First-principles data

C4Hf3V [Pmmm] was studied in r²SCAN, where its ΔE_f equals -0.90 eV per atom. Within PET-OMat-S (machine-learned potential), AuLi2Zn [F-43m] is found to have a ΔE_f of -0.46 eV per atom. ClHNa2O [P21/m] was studied in SevenNet-0 (machine-learned potential), where its ΔE_f equals -1.57 eV per atom. LiAlI4 (lithium tetraiodoaluminate) [I-4] was studied in LDA, where its ΔE_f equals -1.24 eV per atom. Within r²SCAN, Cl6Cs2KLa [Fm-3m] is found to have a ΔE_f of -2.48 eV per atom. CoFe2Mn [I4/mmm] was studied in r²SCAN (remark: doubtful: it relaxed to a cell whose proportions differ from the given one's by over 8%), where its ΔE_f equals 0.06 eV per atom. Mg2STe [I-42d] was studied in PET-OMat-S (machine-learned potential), where its ΔE_f equals -1.13 eV per atom. SrV2O6 (strontium metavanadate) [C2/m] was studied in PBEsol, where its ΔE_f equals -2.65 eV per atom. ZrNbB4 [Pmma] (2 + 2 superlattice) was studied in SCAN, where its ΔE_f equals -0.86 eV per atom. AlInTe3 [C2/m] was studied in PET-MAD-S 1.6+D3(BJ) (machine-learned potential), where its ΔE_f equals -0.42 eV per atom. CuTi2 [P21/m] was studied in r2SCAN+SOC (remark: doubtful: it includes the strain energy of another functional's geometry), where its ΔE_f equals -0.05 eV per atom. Experiment gives CuTi2 (I4/mmm) a formation enthalpy of -24.6 kJ/mol (calorimetry). GeSn4Te5 [I4] was studied in r2SCAN+rVV10 (remark: doubtful: it includes the strain energy of another functional's geometry), where its ΔE_f equals -0.23 eV per atom.